compound; space group; case; method; remark; theoretical energy band gap [eV]; observed
CdHg3STe3; Pmm2; -; HSE06; -; 0.18; -
Mo₂P; I4/mcm, #140; -; HSE06; -; 0.00; -
ZnLiFrPo₂(100) surface; I-4m2, #119; 6.8 Å film; HISS; -; 1.58; -
PdPt₂B(100) surface; Cmcm, #63; 5.1 Å film; PBEsol; -; 0.00; -
SrCuCrAs2; I-4m2; (100) surface, 4.0 Å film; HSE06; doubtful; 0.50; -
Sc2TaNbGe2; P-4m2; (001) surface, 7.4 Å film; HSEsol; -; 0.00; -
RuYO₄(001) surface; P2₁/c, #14; 3.6 Å film; optB88-vdW; -; 0.00; -
Ag₂Ba₄N; -; slab cut parallel to the (010) plane, about 12 Å thick (on the ordered crystal's own axes), with Ca for the outermost Ba; HSE06; -; 0.00; -
orthorhombic InAgSe₂; -; -; CAM-B3LYP; -; 3.59; InAgSe2 (I-42d): band gap 1.24 eV (single crystal, 80 K, optical absorption edge)
MnFe3Ni; R3m; -; HSE06; -; 0.00; -
TiNb2Ge6; C222; (001) surface, 20.3 Å film; HISS; -; 0.00; -
V2WSi6; C222; -; HISS; -; 0.00; -